Simulation summary

| crystal | space group | system | functional | remark | result | observed |
|---|---|---|---|---|---|---|
| AuZn2Ga | R3m | - | GGA-PBEsol | - | lowest zone-center optical phonon frequency (negative if imaginary) 78.48 cm^-1 | - |
| LiZrIrSn | F-43m | - | DFT-LDA | - | electron band mass 0.51 mₑ | - |
| HfNiSi2 | P4/nmm | - | r²SCAN | - | mass density 8.249 g/cm³; average nearest-neighbor distance ⟨dNN⟩ 2.481 Å; lattice constant a 3.672 Å; c 8.760 Å; average nearest-neighbor distance at the 12-coordinate Hf site 2.824 Å | - |
| BaCaPdCd | R3m | - | r²SCAN | - | volume per atom 32 Å3/atom | - |
| ilmenite-type CaSnO3 | - | +2% biaxial strain parallel to (0001), zero out-of-plane strain | HSE | - | calculated minimum vertical band gap 4.655 eV | - |
| GaClBrI | P2_1/m | - | HSE06+D3 | without LO-TO splitting | highest phonon wavenumber at q = 0 (without LO–TO splitting) 409 cm^-1 | - |
| AlN | F-43m | -1% uniaxial strain along [110] | HSEsol | - | volume per atom 10 Å3/atom | unstrained AlN (P63mc): volume 10.43 Å³/atom (diffraction) |
| FrLuO2 | P6_3/mmc | - | r2SCAN+D3(BJ) | - | volume per atom 18 Å3/atom | - |
| Mg2AlGa3O8 | Cm | - | GGA-PBEsol | doubtful | hole effective mass (harmonic mean over directions) 1.648 mₑ | - |
| YGa4AlN6 | P3m1 | - | SevenNet-l3i5 (machine-learned potential) | - | enthalpy of formation -0.7 eV/atom | - |
| Pb2CdS3 | Immm | +4.5% biaxial strain in the (001) plane | PET-MAD-S 1.6 (machine-learned potential) | - | strain energy per atom 29.62 meV/atom; mean in-plane stress (negative in compression) 4.109 GPa | - |
| ZnInAsSe | R3m | -0.5% isotropic strain within the (0001) plane | r²SCAN | - | strain energy per atom 0.522 meV/atom; mean in-plane stress (negative in compression) -0.609 GPa | - |
| Ca2HgZnS4 | R3m | - | OFR2 | - | volume per atom 26 Å3/atom | - |
| B2 CoGa | Pm-3m | - | TM | - | density of states within about 0.2 eV of the Fermi energy 0.651 states/eV per atom; mean carrier speed at the Fermi energy 2.445 10⁵ m/s | - |
| Sc2AlP | Cmcm | - | PET-OMat-S (machine-learned potential) | - | K0 80 GPa | - |
| beta-GaS | - | - | PBE0 | - | calculated band gap 3.1 eV | band gap 2.5 eV |
| bromellite (BeO) | - | +2% uniaxial deformation along [1-100], cell otherwise fixed | SG4 | - | calculated minimum vertical band gap 7.194 eV | unstrained BeO (P63mc): band gap 10.6 eV |
| CsSrInCl6 | P312 | - | r2SCAN+D3(BJ) | - | electron band mass 0.85 mₑ | - |
| Y4S3O4 | Amm2 | - | r²SCAN | - | enthalpy of formation -3.2 eV/atom | - |
| Nb3Mo3Pt2 | R32 | - | GGA-PBEsol | - | mass density 12.38 g/cm³; average nearest-neighbor distance ⟨dNN⟩ 2.592 Å; lattice constant a 7.124 Å; c 8.763 Å; average nearest-neighbor distance at the 14-coordinate Nb site 2.936 Å | - |
| Zr3SeS5 | R3 | - | rVV10 | without LO-TO splitting | highest phonon wavenumber at q = 0 (without LO–TO splitting) 305 cm^-1 | - |
| In4As3P | Cm | - | PET-OMat-S (machine-learned potential) | - | maximum zone-centre vibrational frequency of the computational cell 282.0 cm^-1; energy of mixing ΔE_mix (reference states: InP and InAs, both in space group P63mc) 5.589 meV/atom | - |
| Ba2LaFeO6 | Fm-3m | - | LAK | not the ground state | volume per atom 15 Å3/atom | - |
| Ba3GeO | Imma | - | GGA-PBEsol | - | modulus of rigidity (Hill average) 18.14 GPa; E_VRH 47.51 GPa; ν (Hill average) 0.309; polycrystalline longitudinal sound velocity 3.428 km/s; transverse elastic wave velocity in the polycrystal 1.801 km/s; ΘD (elastic) 193.6 K | - |
| FeRh2In | P4/mmm | -4.5% uniaxial deformation along [100], cell otherwise fixed | AM05 | - | density of states within about 0.2 eV of the Fermi energy 0.882 states/eV per atom; mean carrier speed at the Fermi energy 2.423 10⁵ m/s; near-EF spin polarization -67.33 %; largest single-site spin moment (m_max) 3.130 Bohr magnetons | - |
| Ru5Ni | P-6m2 | at 5 GPa | r2SCAN-L | - | calculated band gap 0.0 eV | - |
| Ti2PS2 | C2/m | - | r2SCAN+D3(BJ) | - | density of states within about 0.4 eV of the Fermi energy 0.424 states/eV per atom | - |
| MnPd2In | Fm-3m | at 10 GPa | GGA-PBEsol | - | volume per atom 15 Å3/atom | - |
| LaFe2C2 | I4/mmm | - | HSE | - | enthalpy of formation 0.3 eV/atom | - |
| Sr2MnO2F2 | I4/mmm | - | BLYP | not the ground state | calculated band gap 0.0 eV | - |
| PdMnO2 | R-3m | - | GGA-PBEsol | doubtful | elastic tensor component C44 53.57 GPa; ν (Hill average) 0.330; polycrystalline longitudinal sound velocity 6.210 km/s; transverse elastic wave velocity in the polycrystal 3.127 km/s; ΘD (elastic) 477.8 K | - |
| HfZrTa2Ge2 | I4mm | - | r²SCAN | - | lattice constant a 3.864 Å; c 14.81 Å; mass density 11.67 g/cm³; average nearest-neighbor distance ⟨dNN⟩ 2.768 Å; shortest center-to-vertex distance in the Ge coordination polyhedron 2.775 Å; longest Ge–neighbour distance in the first coordination sphere 2.802 Å | - |